ordered Si0.75Ge0.25O2 [P1]; DFT-PBEsol; formation energy: -2.5 eV atom⁻¹
ZrSiN2 [P4/mmm]; MACE-MPA-0 (machine-learned potential); polycrystalline shear modulus in the Voigt-Reuss-Hill approximation: 48.86 GPa; Hill-averaged Young's modulus: 137.2 GPa; elastic stiffness coefficient c11: 416.6 GPa; elastic stiffness coefficient c12: 146.9 GPa; elastic stiffness coefficient c13: 151.8 GPa; elastic stiffness coefficient c33: 405.4 GPa
Fe2Co5Ni [P4/mmm], +2% uniaxial strain along [001]; DFT-PBEsol; cell volume per atom: 11 A^3/atom
HfZrGeSiO8 [I-4], -1.6% uniaxial strain along [001]; DFT-PBEsol; cell volume per atom: 10 A^3/atom
Sr2NiB6O12 [R-3]; DFT-r2SCAN; computed k-mesh bandgap (can be wider than the actual bandgap, values under 0.1 eV given as 0): 3.29 eV
Sc2O3 [P6/mmm]; PET-OMat-S+D3(BJ) (machine-learned potential); cell volume per atom: 15 A^3/atom; vs measured: Sc2O3 (Ia-3): volume = 11.80 Å³/atom (diffraction)
ScPb2TaO6 [Imm2], Pmm2 order with 100% unlike pairs; DFT-PBE; computed electronic band gap: 2.8 eV
TiTaWCo9 [P4mm]; DFT-PBEsol; formation energy: -0.2 eV atom⁻¹